Calculated properties

Task: estimate the hybrid DFT (HSE06) result for Li₂O [Fm3̄m, cubic] (+4.5% uniaxial strain along [001]).
Answer: calculated lowest direct band-gap energy E_dir 6.832 eV, ΔE vs. the undeformed cell 10.52 meV atom⁻¹ and uniaxial stress σ (positive in tension) 9.352 GPa

Task: estimate the hybrid DFT (HSE06) result for Ga₃BP₄ [P4̄m2, tetragonal] (+2.25% biaxial strain in the (001) plane, other dimensions held).
Answer: frequency of the lowest Γ-point optical mode (negative values denote imaginary frequencies) 97.06 cm-1

Task: estimate the r2SCAN+D3(BJ)-ATM result for ordered GaP₀.₂₅Sb₀.₇₅ [P4̄m2, tetragonal].
Answer: calculated lowest direct band-gap energy E_dir 0.497 eV

Q: What does DD-RSH-CAM give for NiMgO₂ [Pmmm, orthorhombic] (-4.5% uniaxial strain along [001])?
A: The calculated electronic band gap is 5.46 eV.

Task: estimate the DFT (r2SCAN) result for RhCo₃O₈ [R3̄m, rhombohedral] (remark: doubtful).
Answer: calculated electronic band gap 0.00 eV

Q: What does r2SCAN+SOC give for Sr₃GeN₃ [R3̄, rhombohedral]?
A: The calculated lowest direct band-gap energy E_dir is 0.763 eV.

Q: What does hybrid DFT (HSE06) give for Bi₂PtNi [P3̄m1, trigonal]?
A: The frequency of the lowest Γ-point optical mode (negative values denote imaginary frequencies) is 92.38 cm-1.

Task: estimate the DFT (r2SCAN) result for Zr6IrPd [I4/mmm] (on the lattice of Ti6IrPd).
Answer: N(E) within ~0.2 eV of EF 0.681 states/eV per atom

Task: estimate the DFT (PBEsol) result for wurtzite CdTe [P6₃mc, hexagonal] (-0.75% biaxial strain in the (11-20) plane).
Answer: frequency of the lowest Γ-point optical mode (negative values denote imaginary frequencies) 25.77 cm-1

Q: What does vdW-DF-cx give for In₂Au [Fm3̄m, cubic]?
A: The atomic volume is 23.8 A^3/atom.
In experiments on it, the volume is 22.91 Å³/atom (diffraction).

Task: estimate the DFT (PBEsol) result for Al₃GaP₃As [Pmm2, orthorhombic].
Answer: frequency of the lowest Γ-point optical mode (negative values denote imaginary frequencies) 82.55 cm-1, lattice thermal conductivity at 300 K, averaged over x, y and z 37.95 W/(m K) and directionally averaged lattice thermal conductivity at 300 K without isotope scattering 38.47 W/(m K)

Task: estimate the vdW-DF-cx result for TiMo2Pt [F-43m].
Answer: N(E) within ~0.2 eV of EF 1.449 states/eV per atom and avg. Fermi velocity vF 2.407 10⁵ m/s

Task: estimate the DFT (r2SCAN) result for InMgIBrCl [Pmmm, orthorhombic].
Answer: largest normal-mode wavenumber at the simulation cell's Brillouin-zone center 328.4 cm-1

Task: estimate the hybrid DFT (HSE06) result for Bi₂PtPdSr₂ [Pc, monoclinic].
Answer: B0 58 GPa

Task: estimate the HISS result for Ga₂MoNaF₆ [Fm3̄m, cubic].
Answer: largest on-site spin moment 1.996 μ_B

Q: What does r2SCAN+D3(BJ)-ATM give for ZnGaInO₄ [R3m, rhombohedral]?
A: The atomic volume is 11.6 A^3/atom.

Task: estimate the DD-r2SCANH result for In₂NaKI₂Br₂ [P2/m, monoclinic].
Answer: calculated electronic band gap 4.06 eV

Q: What does DFT (PBEsol) give for Nb7Pt [P4/mmm]?
A: The B0 is 202 GPa.

Task: estimate the MS2 result for SnZnP₂ [P4̄m2, tetragonal] (+1% biaxial strain in the (001) plane).
Answer: ΔE vs. the undeformed cell 1.356 meV atom⁻¹ and mean in-plane stress (negative in compression) 1.098 GPa

Q: What does hybrid DFT (HSE06) give for AlGaPN [P4̄m2, tetragonal] (remark: doubtful)?
A: The calculated lowest direct band-gap energy E_dir is 0.467 eV.

Task: estimate the DFT (PBEsol) result for MgKAs [P4/nmm, tetragonal].
Answer: largest normal-mode wavenumber at the simulation cell's Brillouin-zone center 295.6 cm-1

Q: What does SevenNet-l3i5 (machine-learned potential) give for Zn₄Cd₃Te₇ [R3m, rhombohedral]?
A: The ΔEf is -0.46 eV per atom.

Q: What does DFT (PBEsol) give for Cs2RbK3At6 [Cm]?
A: The speed of sound (longitudinal, polycrystalline) is 1.871 km/s, the transverse elastic wave velocity in the polycrystal is 0.998 km/s and the θD from the mean sound velocity is 89.33 K.

Q: What does AM05 give for Al₂CaSi₂O₈ [P3̄, trigonal]?
A: The atomic volume is 12.9 A^3/atom.
In experiments on Al2CaSi2O8 (P-1), the volume is 12.87 Å³/atom (diffraction).

Task: estimate the MACE-MPA-0 (machine-learned potential) result for Sr₃GeO [Imma, orthorhombic].
Answer: atomic volume 25.8 A^3/atom
Experimentally, Sr3GeO (Pnma) has a volume of 25.73 Å³/atom (diffraction).

Task: estimate the rVV10 result for N₂S₃O [Cc, monoclinic] (at 2 GPa).
Answer: calculated lowest direct band-gap energy E_dir 2.075 eV

Q: What does MACE-MPA-0 (machine-learned potential) give for Al₃CuCa₂ [R3̄m, rhombohedral]?
A: The B0 is 60 GPa.

Q: What does PET-OMat-S (machine-learned potential) give for PbGa₂ZnN₄ [Pmm2, orthorhombic]?
A: The B0 is 132 GPa.

Q: What does DFT (PBEsol) give for ordered CdBr₁.₅Cl₁.₅ [C2, monoclinic]?
A: The calculated electronic band gap is 2.53 eV.

Task: estimate the DFT (PBEsol) result for Sn₂Ge₂S₃Se [Cm, monoclinic].
Answer: mean distance d_avg of the 6 nearest atoms from the Ge site 2.778 angstrom

Q: What does MACE-MPA-0 (machine-learned potential) give for AgZrMg₄ [P4/mmm, tetragonal]?
A: The ΔEf is -0.07 eV per atom.

Task: estimate the DFT (PBEsol) result for Pd₂AuLa [R3m, rhombohedral].
Answer: atomic volume 20.9 A^3/atom